Compound; Symmetry; measured; Functional; Remark; Result
La4Lu2O9; P3m1; -; PET-OMAD-S (machine-learned potential); doubtful: it relaxed to a cell whose proportions differ from the given one's by over 8%; "Hill shear modulus 114.2 GPa; modulus of elasticity (Hill average) 271.4 GPa; elastic constant C11 333.6 GPa; elastic constant C12 66.52 GPa; elastic constant C13 83.82 GPa; elastic constant C33 200.8 GPa"
Ag2HgSnS2Te2; C2; -; MACE-MPA-0 (machine-learned potential); -; "Hill shear modulus 10.30 GPa; modulus of elasticity (Hill average) 28.18 GPa; highest zone-center phonon frequency of the computed cell 264.2 cm-1; Poisson's ratio (Voigt–Reuss–Hill average) 0.368; polycrystalline longitudinal sound velocity 2.884 km/s; polycrystalline transverse sound velocity 1.319 km/s"
In2AlAs3; C2221; -; PET-OMat-S (machine-learned potential); -; "Hill shear modulus 29.45 GPa; modulus of elasticity (Hill average) 74.76 GPa; Poisson's ratio (Voigt–Reuss–Hill average) 0.269; Vickers hardness predicted by an empirical model 4.447 GPa; polycrystalline longitudinal sound velocity 4.377 km/s; polycrystalline transverse sound velocity 2.460 km/s"
CdPtNiZn; I-4m2; -; PET-OMat-S (machine-learned potential); -; "Hill shear modulus 40.07 GPa; modulus of elasticity (Hill average) 109.7 GPa; elastic constant C11 168.5 GPa; elastic constant C12 120.7 GPa; elastic constant C13 124.2 GPa; elastic constant C33 180.3 GPa"
InGa3As3Sb; Pm; -; optPBE-vdW; -; "Hill shear modulus 28.58 GPa; modulus of elasticity (Hill average) 71.88 GPa; Poisson's ratio (Voigt–Reuss–Hill average) 0.258; Vickers hardness predicted by an empirical model 4.315 GPa; polycrystalline longitudinal sound velocity 4.133 km/s; polycrystalline transverse sound velocity 2.362 km/s"
YTeI; Pmmn; -; rev-vdW-DF2; -; "Hill shear modulus 14.22 GPa; modulus of elasticity (Hill average) 34.99 GPa; Poisson's ratio (Voigt–Reuss–Hill average) 0.230"
AgBaAs; P-6m2; -; PET-OMAD-S (machine-learned potential); -; "Hill shear modulus 26.64 GPa; modulus of elasticity (Hill average) 67.64 GPa; elastic constant C11 106.0 GPa; elastic constant C12 40.61 GPa; elastic constant C13 23.15 GPa; elastic constant C33 69.50 GPa"
Cu2Ga2Al; P-3m1; -; PET-OMat-S (machine-learned potential); -; "Hill shear modulus 19.83 GPa; modulus of elasticity (Hill average) 55.02 GPa; elastic constant C11 117.3 GPa; elastic constant C12 72.05 GPa; elastic constant C13 51.65 GPa; elastic constant C33 148.4 GPa"
Ca2LaBiO6; C2/m; -; MACE-MPA-0 (machine-learned potential); -; "Hill shear modulus 45.47 GPa; modulus of elasticity (Hill average) 119.9 GPa; Poisson's ratio (Voigt–Reuss–Hill average) 0.319; polycrystalline longitudinal sound velocity 5.541 km/s; polycrystalline transverse sound velocity 2.858 km/s; Debye temperature from elastic constants 381.0 K"
BaPdSi2; R-3m; -; PET-OMAD-S (machine-learned potential); -; "Hill shear modulus 33.51 GPa; modulus of elasticity (Hill average) 86.53 GPa; elastic constant C11 142.9 GPa; elastic constant C12 83.97 GPa; elastic constant C13 26.58 GPa; elastic constant C33 96.17 GPa"
AgZn2BO4; I-42m; -; PET-OMat-S (machine-learned potential); -; "Hill shear modulus 45.25 GPa; modulus of elasticity (Hill average) 122.8 GPa; elastic constant C11 212.1 GPa; elastic constant C12 134.5 GPa; elastic constant C13 120.7 GPa; elastic constant C33 149.4 GPa"
Zr3InB; Pm-3m; -; PET-MAD-S 1.6 (machine-learned potential); -; "Hill shear modulus 63.98 GPa; modulus of elasticity (Hill average) 162.6 GPa; elastic constant C11 246.6 GPa; elastic constant C12 54.14 GPa; elastic constant C44 48.42 GPa; Poisson's ratio (Voigt–Reuss–Hill average) 0.271"
ordered HgS0.25Te0.75; R3m; -; Stillinger-Weber (force field); -; "Hill shear modulus 15.88 GPa; modulus of elasticity (Hill average) 42.87 GPa; elastic constant C11 71.10 GPa; elastic constant C12 37.59 GPa; elastic constant C13 34.13 GPa; elastic constant C33 73.29 GPa"
Cd6S5Te; P3m1; -; Stillinger-Weber (force field); -; "Hill shear modulus 35.88 GPa; modulus of elasticity (Hill average) 89.48 GPa; elastic constant C11 109.3 GPa; elastic constant C12 36.32 GPa; elastic constant C13 31.72 GPa; elastic constant C33 112.2 GPa"
ScTaP2; R-3m; -; MACE-MPA-0 (machine-learned potential); -; "Hill shear modulus 89.35 GPa; modulus of elasticity (Hill average) 215.0 GPa; elastic constant C11 229.2 GPa; elastic constant C12 46.33 GPa; elastic constant C13 78.80 GPa; elastic constant C33 222.3 GPa"
ZnIn2Se4; R3m; -; rVV10; -; "Hill shear modulus 13.85 GPa; modulus of elasticity (Hill average) 37.23 GPa; elastic constant C11 73.13 GPa; elastic constant C12 35.04 GPa; elastic constant C13 21.87 GPa; elastic constant C33 59.47 GPa"
yttrium orthovanadate; I41/amd; Young's modulus = 133 GPa, C11 = 244.5 GPa (zircon, 300 K, ultrasonic), C12 = 48.9 GPa, C13 = 81.2 GPa, C33 = 313.7 GPa (zircon, 300 K, ultrasonic); DFT-PBEsol; -; "Hill shear modulus 50.69 GPa; modulus of elasticity (Hill average) 135.5 GPa; elastic constant C11 248.0 GPa; elastic constant C12 50.60 GPa; elastic constant C13 87.21 GPa; elastic constant C33 316.1 GPa"
ZrPt2Cu; I4/mmm; -; SevenNet-0 (machine-learned potential); -; "Hill shear modulus 37.46 GPa; modulus of elasticity (Hill average) 105.8 GPa; elastic constant C11 224.1 GPa; elastic constant C12 197.8 GPa; elastic constant C13 173.8 GPa; elastic constant C33 287.7 GPa"
LiNbO3-type magnesium metasilicate; -; "MgSiO3 (perovskite, Pnma): shear modulus = 184 GPa (isotropic aggregate value); MgSiO3 (phase not stated): Young's modulus = 90 GPa (ceramic)"; rigid-ion Morse (force field); -; "Hill shear modulus 93.40 GPa; modulus of elasticity (Hill average) 243.8 GPa; elastic constant C11 423.3 GPa; elastic constant C12 174.6 GPa; elastic constant C13 97.68 GPa; elastic constant C33 324.2 GPa"
ScAuGaAl4; P4/mmm; -; PET-MAD-S 1.6 (machine-learned potential); -; "Hill shear modulus 34.01 GPa; modulus of elasticity (Hill average) 90.64 GPa; elastic constant C11 172.8 GPa; elastic constant C12 29.10 GPa; elastic constant C13 69.31 GPa; elastic constant C33 131.4 GPa"
TaW4; I4/mmm; Ta0.2W0.8 (alloy, Im-3m): Young's modulus = 321 GPa (polycrystal, powder metallurgy, read from smoothed curve); PET-OMAD-S (machine-learned potential); -; "Hill shear modulus 106.2 GPa; modulus of elasticity (Hill average) 281.4 GPa; elastic constant C11 406.3 GPa; elastic constant C12 203.2 GPa; elastic constant C13 197.7 GPa; elastic constant C33 397.7 GPa"
Ta2V2CN3; Pmm2; -; MACE-MPA-0 (machine-learned potential); -; "Hill shear modulus 145.1 GPa; modulus of elasticity (Hill average) 380.4 GPa; Poisson's ratio (Voigt–Reuss–Hill average) 0.311; polycrystalline longitudinal sound velocity 7.045 km/s; polycrystalline transverse sound velocity 3.690 km/s; Debye temperature from elastic constants 568.7 K"
ScInW2N6; Pm; -; DFT (r2SCAN); -; "Hill shear modulus 50.45 GPa; modulus of elasticity (Hill average) 132.5 GPa; highest zone-center phonon frequency of the computed cell 977.0 cm-1; E_mix (ref. ScWN3 and InWN3, both P21/m) 17.96 meV atom⁻¹; Poisson's ratio (Voigt–Reuss–Hill average) 0.313; polycrystalline longitudinal sound velocity 5.085 km/s"
KGeSb; P63mc; -; MACE-MPA-0 (machine-learned potential); -; "Hill shear modulus 16.70 GPa; modulus of elasticity (Hill average) 42.58 GPa; elastic constant C11 59.10 GPa; elastic constant C12 21.98 GPa; elastic constant C13 18.13 GPa; elastic constant C33 50.09 GPa"
Ga6AsP3Sb2; P1; -; PET-MAD-S 1.6+D3(BJ) (machine-learned potential); -; "Hill shear modulus 40.90 GPa; modulus of elasticity (Hill average) 101.9 GPa; Poisson's ratio (Voigt–Reuss–Hill average) 0.246; Vickers hardness predicted by an empirical model 6.176 GPa; polycrystalline longitudinal sound velocity 4.916 km/s; polycrystalline transverse sound velocity 2.854 km/s"
Sc3MgO; Pm-3m; -; SevenNet-l3i5 (machine-learned potential); -; "Hill shear modulus 37.27 GPa; modulus of elasticity (Hill average) 99.55 GPa; elastic constant C11 139.3 GPa; elastic constant C12 81.86 GPa; elastic constant C44 44.38 GPa; Poisson's ratio (Voigt–Reuss–Hill average) 0.336"
Na2SnZrSe3S; Pm; -; SevenNet-l3i5 (machine-learned potential); -; "Hill shear modulus 16.17 GPa; modulus of elasticity (Hill average) 41.86 GPa; highest zone-center phonon frequency of the computed cell 236.7 cm-1; E_mix (ref. Na2SnZrSe4 and Na2SnZrS4, both P2/m) 1.436 meV atom⁻¹; Poisson's ratio (Voigt–Reuss–Hill average) 0.294; polycrystalline longitudinal sound velocity 3.582 km/s"
Mg3MoP4; Pmn21; -; PET-OMAD-S (machine-learned potential); -; "Hill shear modulus 9.36 GPa; modulus of elasticity (Hill average) 26.65 GPa; Poisson's ratio (Voigt–Reuss–Hill average) 0.423; polycrystalline longitudinal sound velocity 5.208 km/s; polycrystalline transverse sound velocity 1.901 km/s; Debye temperature from elastic constants 224.5 K"
InGa5As6; P31m; -; PET-OMat-S (machine-learned potential); -; "Hill shear modulus 33.84 GPa; modulus of elasticity (Hill average) 84.36 GPa; highest zone-center phonon frequency of the computed cell 251.0 cm-1; E_mix (ref. InAs and GaAs, both P63mc) 6.175 meV atom⁻¹; Poisson's ratio (Voigt–Reuss–Hill average) 0.246; Vickers hardness predicted by an empirical model 5.110 GPa"
Cu2TiTe3; Imm2; -; DFT-PBEsol; -; "Hill shear modulus 7.97 GPa; modulus of elasticity (Hill average) 22.90 GPa; Poisson's ratio (Voigt–Reuss–Hill average) 0.437; polycrystalline longitudinal sound velocity 3.478 km/s; polycrystalline transverse sound velocity 1.166 km/s; Debye temperature from elastic constants 132.7 K"
TiIrP; P-62m; -; DFT-PBEsol; -; "Hill shear modulus 100.5 GPa; modulus of elasticity (Hill average) 265.0 GPa; elastic constant C11 416.9 GPa; elastic constant C12 185.2 GPa; elastic constant C13 171.1 GPa; elastic constant C33 327.4 GPa"
Sb2Te2Se; P21/m; -; PET-OMat-S (machine-learned potential); -; "Hill shear modulus 12.00 GPa; modulus of elasticity (Hill average) 31.01 GPa; Poisson's ratio (Voigt–Reuss–Hill average) 0.291; polycrystalline longitudinal sound velocity 2.630 km/s; polycrystalline transverse sound velocity 1.427 km/s; Debye temperature from elastic constants 148.5 K"